LDA run on Ca2Pb3SnSb2 in No. 115, shear strain of +1.5% between the [110] and [001] directions finished: D(E) averaged from about 0.2 eV below to about 0.2 eV above E_F = 0.555 states/eV per atom
SevenNet-0 (machine-learned potential) run on NbSiC2 in P3m1 finished: compression modulus = 207 GPa
PBE run on In2Ga3Sb5 in No. 160, +1% isotropic strain within the (0001) plane finished: strain perpendicular to the (0001) plane = -0.554 %
MACE-MPA-0 (machine-learned potential) run on YAl3N4 in Cmmm finished: formation enthalpy = -1.2 eV/atom
r2SCAN+rVV10 run on PdMoS4 in No. 74 finished: V/N = 19 Å³ per atom
PBE run on In2Ga2As3Sb in No. 6 finished: V/N = 28 Å³ per atom
LDA run on WVN2 in P3m1 finished: min. optical phonon freq. at Γ (imag. as negative) = 124.6 1/cm
PBE run on Ti3Si3N8 in R-3m, on the lattice of Ge3Si3N8 finished: calculated lowest direct bandgap = 1.301 eV
PBEsol run on Ba3Al2Si2 in Immm, +1% biaxial strain in the (001) plane finished: D(E) averaged from about 0.2 eV below to about 0.2 eV above E_F = 0.509 states/eV per atom, ΔE vs. the undeformed cell = 1.285 meV atom⁻¹, average in-plane normal stress (+ tensile, − compressive) = 0.741 GPa
PBEsol run on CaHf2W2S6 in P4/mmm, at 10 GPa finished: V/N = 17 Å³ per atom
PBEsol run on Ge3P4 in No. 227 finished: D(E) averaged from about 0.4 eV below to about 0.4 eV above E_F = 0.492 states/eV per atom
PBEsol run on Zr5Sn3 in No. 193 finished: V/N = 22 Å³ per atom
HSE06@PBE run on InAl3Sb4 in No. 38, uniaxial strain ε = +1% along [001] finished: calculated electronic band gap = 1.3 eV
PBEsol run on SnSiO4 in No. 4 (remark: doubtful: it includes the strain energy of another functional's geometry) finished: formation enthalpy = -2.1 eV/atom
HSE06 run on SnF2Br2 in No. 65, +2.4% biaxial strain in (010), no Poisson relaxation finished: calculated lowest direct bandgap = 2.710 eV
MACE-MPA-0 (machine-learned potential) run on Ta4PtAl11 in No. 21 finished: min. optical phonon freq. at Γ (imag. as negative) = 56.73 1/cm
HSE06@PBE run on antimonselite (antimony triselenide), +1% isotropic strain within the (100) plane finished: calculated lowest direct bandgap = 1.467 eV [expt.: unstrained Sb2Se3 (orthorhombic, Pnma): smallest direct gap = 1.17 eV (298 K)]
LDA run on Mn3S2Se in No. 119, ferromagnetic (remark: doubtful) finished: D(E) averaged from about 0.4 eV below to about 0.4 eV above E_F = 0.584 states/eV per atom, spin polarisation near the Fermi level = -22.70 %
optB86b-vdW run on Si (silicon) in No. 12 finished: calculated lowest direct bandgap = 0.565 eV [expt.: Si (phase not stated): smallest direct gap = 3.4 eV (4.2 K, at the Γ point)]
LDA run on NaBiO2 in No. 12 finished: directional harmonic mean hole mass ⟨1/m_h*⟩⁻¹ = 3.603 mₑ, ΔE relative to P4mm = -41.70 meV atom⁻¹
GW (G₀W₀@PBE) run on chloromagnesite (magnesium chloride), +1% isotropic strain within the (0001) plane finished: calculated lowest direct bandgap = 7.991 eV [expt.: unstrained MgCl2 (R-3m): band gap = 9.2 eV]
PBEsol run on ZrTiO4 (zirconium titanate) in No. 164 finished: V/N = 27 Å³ per atom
PET-OMAD-S (machine-learned potential) run on Ba2LaNbO6 in No. 12, uniaxial strain ε = +1.5% along [001] finished: V/N = 16 Å³ per atom [expt.: unstrained Ba2LaNbO6 (C2/m): volume = 15.61 Å³/atom (300 K, diffraction)]
PBE run on Zr3TaSi8 in No. 21 finished: formation enthalpy = -0.5 eV/atom